First-principles data

Calculations on CdZn4Se5 (space group I4/mmm, tetragonal) with PET-OMat-S (machine-learned potential) (remark: without LO-TO splitting) yield a top optical phonon of 168 cm-1.
With HSE06+D3, we obtain for AgTlBr2Cl2 (space group Cm, monoclinic) a volume of 28.2 Å³/atom.
Calculations on antiperovskite Ca3SnO (space group Pm-3m) (at 2 GPa) with MACE-MPA-0 (machine-learned potential) yield a volume of 22.4 Å³/atom. Measurements on Ca3SnO (Pm-3m) at ambient pressure find a volume of 22.59 Å³/atom (diffraction).
With DFT-HSE06, we obtain for Ge5SSe2Te2 (space group R-3m, rhombohedral) a computed band gap of 0.30 eV.
With DFT-r2SCAN, we obtain for Sc2Rh4Cu2B (space group I4/mmm, tetragonal) a computed band gap of 0.00 eV.
Calculations on BaSrLaTaO6 (space group Cm, monoclinic) (uniaxial [001] strain of +3%) with DFT-r2SCAN yield a volume of 15.9 Å³/atom.
With PET-OMat-S (machine-learned potential), we obtain for Cs2Rh2NiS4 (space group Cmcm, orthorhombic) a transverse speed of sound in a polycrystal of 1.151 km/s and an elastic Debye temperature of 130.3 K.
Calculations on Mg4Sb2N (space group I4/mmm, tetragonal) with DFT-PBEsol yield a density of states within about 0.2 eV of the Fermi level of 0.400 states/eV per atom, a shear modulus (Hill average) of 19.21 GPa, a Young's modulus (Hill average) of 52.56 GPa, an elastic constant C11 of 97.86 GPa, an elastic constant C12 of 56.66 GPa and an elastic constant C13 of 42.14 GPa.